With PBEsol, we obtain for In2GaAs3 in Imm2 (on the lattice of In2GaSb3) a mean distance to the nearest neighbour of 2.699 Å and a mean distance from the As site to its 4 nearest neighbours of 2.766 Å.

Calculations on CoZnTe2 in R3m (-3% uniaxial strain parallel to [1-100]) with MACE-MPA-0 (machine-learned potential) yield an energy relative to the unstrained cell of 3.221 meV/atom and a uniaxial stress, positive in tension of -1.275 GPa.

With MACE-MPA-0 (machine-learned potential), we obtain for Ti2NbCo4Al5 in Pm (-1.5% biaxial strain in the (100) plane) a volume of 13.5 Å³ per atom.

With HSE06, we obtain for Na2WSe4 in P-62m (remark: doubtful: the step to a band edge, which was taken from another method's bands, may not hold here) a calculated band gap of 0.50 eV.

Calculations on Sn4GeSe10 in P-3m1 with optB88-vdW yield a formation energy of -0.26 eV per atom.

Calculations on Cu4Al3 in C2/m ((001)-plane biaxial strain: +2%) with PET-OMat-S (machine-learned potential) yield an energy relative to the unstrained cell of 3.928 meV/atom and a mean in-plane stress, positive in tension of 2.389 GPa.

Calculations on CaIn in Pm-3m (-1% uniaxial strain parallel to [111]) with PBE yield a volume of 28.8 Å³ per atom.

Calculations on ZrTa in P-3m1 with PBE (remark: without LO-TO splitting) yield a highest zone-center phonon frequency of 180 cm⁻¹.

Calculations on AuGaBi2 in P4/mmm with PET-OMAD-S (machine-learned potential) yield a formation energy of 0.08 eV per atom.

Calculations on LaYAl2O6 in P4/mmm (+1.5% shear strain between [110] and [001]) with PBE yield a mean electron effective mass of 0.52 electron masses.

Calculations on NaLiGa8 in C2/m with PBEsol yield a density of states within about 0.2 eV of the Fermi level of 0.209 states/eV per atom.

With CHGNet 0.3.0 (machine-learned potential), we obtain for rock-salt PbTe (+0.75% uniaxial strain parallel to [111]) (remark: without LO-TO splitting) a highest zone-center phonon frequency of 27 cm⁻¹. When unstrained PbTe (rocksalt, Fm-3m) is measured, the highest zone-centre phonon is 25.81 cm⁻¹ (single crystal, 100 K, inelastic neutron scattering).

With PBE, we obtain for HfTi3O8 in C2/m ([001]–[010] shear strain: +2.4%) (remark: doubtful) a mean electron effective mass of 0.97 electron masses.

Calculations on InAl2F9 in P4/mmm (3 GPa) with mBJ yield a hole mass (harmonic mean over directions) of 3.629 m_e.

With MACE-MPA-0 (machine-learned potential), we obtain for MgCo2O3 in P3m1 a volume of 12.3 Å³ per atom.

With LDA, we obtain for Bi5SbS6 in P3m1 a calculated band gap of 0.00 eV.